HISS+SOC predicts that Ca2BiBr (space group R-3m) has a computed smallest direct gap of 0.702 eV. HSE gives CsLaTe2 (space group R3m) a computed smallest direct gap of 2.852 eV. Experimentally, unstrained GaN (P63mc) has a band gap of 3.4 eV (bulk). HSE predicts that rocksalt GaN (-1% [001] uniaxial strain) has a computed smallest direct gap of 4.109 eV. Measurements on unstrained Bi2O3 (β, tetragonal, P-421c) find a band gap of 2.58 eV. r²SCANh+SOC predicts that HP-Bi2O3 (biaxially strained by +1.6% in the (10-10) plane, cell otherwise fixed) has a computed smallest direct gap of 2.730 eV, an energy relative to the unstrained cell of 2.377 meV/atom and a mean in-plane stress, positive in tension of 1.364 GPa. HSE gives Mg2Na2AsSb (space group P4mm) a computed smallest direct gap of 1.396 eV. GW (G0W0 from r²SCAN) gives SnSi3 (space group Pmmn) (-2.25% biaxial strain in the (010) plane) (remark: doubtful) a computed smallest direct gap of 0.641 eV. HSE gives Zn2HgMgS4 (space group R3m) (ε_biax = +1.2% in the (0001) plane) a computed smallest direct gap of 1.938 eV, an energy relative to the unstrained cell of 2.329 meV/atom and a mean in-plane stress, positive in tension of 1.391 GPa. Measurements on unstrained TiZnO3 (R-3) find a band gap of 3.1 eV. HSE gives TiZnO3 (space group Cmc21) (+1.5% [010] uniaxial strain) a computed smallest direct gap of 4.022 eV. HSE predicts that SnK2Se3 (space group P-1) (ε_biax = -0.5% in the (001) plane) has a computed smallest direct gap of 2.653 eV. r²SCAN predicts that PS (space group C2/c) (at 1 GPa) has a computed smallest direct gap of 2.267 eV. HSE predicts that NaGaAs (space group C2/m) (-3% biaxial strain in the (001) plane) has a computed smallest direct gap of 1.208 eV, an energy relative to the unstrained cell of 10.86 meV/atom and a mean in-plane stress, positive in tension of -2.594 GPa. Experiment gives AlN (F-43m) a smallest direct gap of 5.93 eV (film, spectroscopic ellipsometry). HSE predicts that AlN (space group Fm-3m) (+2.4% shear strain between [110] and [001]) has a computed smallest direct gap of 7.143 eV.